First-principles data

Formula & Symmetry & Case & lab value & Theory & Remark & Result \\
\hline
K2TaNbO6 & #225 & biaxially strained by -2.4% in the (001) plane & - & HSE06 & - & calculated minimum direct band gap 3.148 eV \\
PbZnSe2 & P3m1 & - & - & rVV10 & - & hole conductivity effective mass (directional harmonic mean) 0.448 m_0 \\
Sr2HfZrO6 & #127 & - & - & PET-OMAD-S (machine-learned potential) & - & V/N 14 Å^3/atom \\
PbSnI4 & - & 2D slab & - & PBE & - & mean nearest-neighbour distance 3.233 Å; distance between the outermost atomic planes 3.729 Å; a-axis lattice constant 4.619 Å; unit-cell edge length b 8.001 Å; average distance from the I site to its 3 nearest neighbors 3.248 Å \\
Si5C3 & #8 & biaxially strained by -2.4% in the (001) plane & - & PBEsol & - & V/N 12 Å^3/atom \\
MoV3O8 & #8 & - & - & SevenNet-0 (machine-learned potential) & - & lowest zone-center optical phonon frequency (negative if imaginary) 81.73 cm⁻¹ \\
B4N3As & #25 & - & - & MACE-MPA-0 (machine-learned potential) & doubtful: it includes the strain energy of another functional's geometry & formation energy -0.3 eV per atom \\
beta-HGaO2 & - & - & HGaO2 (Pnma): formation enthalpy -705.1 kJ/mol (powder, from solubility measurements and heat-capacity entropy) & r2SCAN+rVV10 & doubtful: it includes the strain energy of another functional's geometry & formation energy -1.8 eV per atom \\
Nb5Ti3N8 & #10 & [010] axis strained uniaxially by -1% & - & MACE-MPA-0 (machine-learned potential) & - & strain energy per atom 0.838 meV atom⁻¹; σ (uniaxial, tension positive) -2.592 GPa \\
Y3In2Ga3 & #187 & - & - & PET-OMat-S (machine-learned potential) & - & V/N 25 Å^3/atom \\
NbMoN2 & P63/mmc & +3% biaxial strain in the (0001) plane, other dimensions held & - & PET-OMAD-S (machine-learned potential) & - & strain energy per atom 39.09 meV atom⁻¹; average of the two in-plane principal stresses (tension taken as positive) 19.19 GPa \\
ordered Zr0.8Hf0.2O2 & #71 & - & - & r2SCAN+D3(BJ)-ATM & - & formation energy -3.7 eV per atom \\
Zn7S4Se3 & #160 & R3m ordering, 43% unlike pairs & - & PBEsol & - & calculated E_gap 1.5 eV \\
InSb3Se3Te3 & #160 & - & - & PET-OMat-S+D3(BJ) (machine-learned potential) & - & incompressibility 40 GPa \\
Al2B4N5As & #156 & - & - & PBE+D3(BJ) & - & density of states within about 0.4 eV of the Fermi energy 0.153 states/eV per atom \\
MgZnO2 & P3m1 & - & MgZnO2 (alloy, P63mc): band gap 4.5 eV (film) & GW (G₀W₀@LDA) & - & calculated E_gap 3.7 eV \\
LuGa2AlO6 & #146 & - & - & MACE-MPA-0 (machine-learned potential) & - & G_Hill 79.69 GPa; Young's modulus (Voigt–Reuss–Hill average) 207.9 GPa; elastic modulus C11 322.8 GPa; elastic modulus C12 153.8 GPa; elastic modulus C13 99.42 GPa; elastic modulus C33 266.5 GPa \\
Al3PAs2 & #119 & uniaxial [001] strain of +3.6%, laterally clamped & - & SCAN & - & calculated E_gap 1.7 eV \\
ZrPtS4 & #10 & [010] axis strained uniaxially by +3% & - & PET-MAD-S 1.6+D3(BJ) (machine-learned potential) & - & strain energy per atom 8.522 meV atom⁻¹; σ (uniaxial, tension positive) 4.387 GPa \\
cubic perovskite NaNbO3 & - & - & - & r²SCAN & - & isotropic aggregate VS 5.038 km/s; Debye temperature from elastic constants 722.3 K \\
ScPtCu4 & #216 & in the unit cell of LuPtCu4 & - & LDA & - & mean nearest-neighbour distance 2.544 Å; average distance from the Sc site to its 16 nearest neighbors 2.858 Å \\
Cd5HgS6 & #164 & - & - & PBEsol & - & V/N 20 Å^3/atom \\
BaB2ZrO6 & R-3 & - & - & HSEsol & - & calculated minimum direct band gap 6.107 eV \\
Ta4WTiC6 & C2/m & +1.2% biaxial strain in the (100) plane & - & PET-MAD-S 1.6 (machine-learned potential) & - & V/N 11 Å^3/atom \\
GaAlP2 & R3m & - & - & PBE & - & a-axis lattice constant 3.893 Å; length of lattice vector c 76.26 Å; crystal density 3.158 g/cm³; mean nearest-neighbour distance 2.382 Å; shortest P–X distance (X in the first shell) 2.380 Å; first-shell P bond distance (max.) 2.390 Å \\
Ti & #225 & - & Ti (P63/mmc): band gap 0 eV (a metal, no gap) & revTPSS & - & calculated E_gap 0.0 eV \\
Al3PAsSb & #156 & uniaxial [11-20] strain of +2%, laterally clamped & - & PET-OMAD-S+D3(BJ) (machine-learned potential) & without LO-TO splitting & highest-frequency Γ mode without LO–TO splitting 423 cm⁻¹ \\
ZrAl & #123 & - & - & PET-MAD-S 1.6 (machine-learned potential) & without LO-TO splitting & highest-frequency Γ mode without LO–TO splitting 294 cm⁻¹ \\
InGa5Al2As8 & #8 & - & - & PBE & - & V/N 24 Å^3/atom \\
VFe2Al & #225 & - & - & LDA & doubtful & density of states within about 0.2 eV of the Fermi energy 0.105 states/eV per atom \\
ordered In1.5Al0.5O3 & #8 & - & - & PBE & - & crystal density 6.092 g/cm³; mean nearest-neighbour distance 2.010 Å; a-axis lattice constant 12.24 Å; unit-cell edge length b 3.253 Å; length of lattice vector c 6.628 Å; angle between the a and c axes of the conventional cell 105.0 degrees \\
Hg4SSeTe2 & #111 & - & - & r²SCAN & without LO-TO splitting & highest-frequency Γ mode without LO–TO splitting 221 cm⁻¹ \\